DFT results

[PET-OMAD-S (machine-learned potential)] SnWO5 in Pmn21: cell volume per atom = 14.0 A^3/atom
[PET-OMAD-S (machine-learned potential)] orthorhombic PtHfGe2 in Pmn21, -1% biaxial strain in the (001) plane: cell volume per atom = 17.4 A^3/atom
[PET-MAD-S 1.6 (machine-learned potential)] monoclinic ordered TiSi0.5Ge0.5 in C2/m, -1% biaxial strain in the (001) plane (remark: without LO-TO splitting): highest optical phonon frequency at Γ = 355 cm⁻¹
[revPBE] cubic ordered Sn0.125Si0.875 in P-43m, +1% biaxial strain in the (001) plane (remark: without LO-TO splitting): highest optical phonon frequency at Γ = 461 cm⁻¹
[GGA-PBE] monoclinic Bi3Li2NaS6 in C2/m, +1.5% biaxial strain in the (010) plane: length of lattice vector a = 7.069 angstrom, length of lattice vector b = 11.95 angstrom, cell parameter along the c axis = 7.010 angstrom, mass density = 5.102 g cm⁻³, ⟨dNN⟩ = 2.777 angstrom, shortest bond length from S to its first coordination sphere = 2.712 angstrom
[HSE06] orthorhombic Ta2O5 (tantala) in Pmm2: calculated Eg^dir = 3.982 eV; vs experimental value: Ta2O5 (Amm2): band gap 4.0 eV (powder, diffuse reflectance)
[MACE-MPA-0 (machine-learned potential)] tetragonal Al2CoTi in P4/mmm: cell volume per atom = 14.0 A^3/atom
[GW (G₀W₀@PBE)] monoclinic CSi2O6 in C2: calculated Eg^dir = 9.186 eV
[r²SCAN] tetragonal NbNa3O8 in I-42m: calculated electronic band gap = 3.22 eV
[r²SCAN] CsNa2NiF5 in P4/mbm: magnetic moment = 0.22 μ_B/atom
[PBE+D3(BJ)] tetragonal HgCdBr2I2 in P-4m2: stiffness matrix element C33 = 14.82 GPa, stiffness matrix element C44 = 5.44 GPa
[LDA] NbSe2 (niobium diselenide), sheet, +0.75% biaxial strain in its plane: E_vac − EF = 5.81 eV
[PET-OMat-S (machine-learned potential)] orthorhombic Al6CoIr5 in Cmmm: E_form = -0.90 eV per atom
[HSE06] Sn3Ge5S4Se4, sheet, +3% biaxial strain in its plane (remark: doubtful): ionization potential (IP) = 5.24 eV
[r²SCAN] trigonal WTa3C2 in P3m1: density of electronic states g(E) within roughly 0.4 eV on either side of the Fermi level = 0.301 states/eV per atom
[GGA-PBE] HfTiO4 in Pmn21: mass density = 6.882 g cm⁻³, ⟨dNN⟩ = 2.003 angstrom, length of lattice vector a = 3.118 angstrom, length of lattice vector b = 9.487 angstrom, cell parameter along the c axis = 4.737 angstrom, avg. NN distance at the Hf site (6 neighbors) = 2.080 angstrom; vs experimental value: HfTiO4 (Pbcn): density 7.21 g/cm³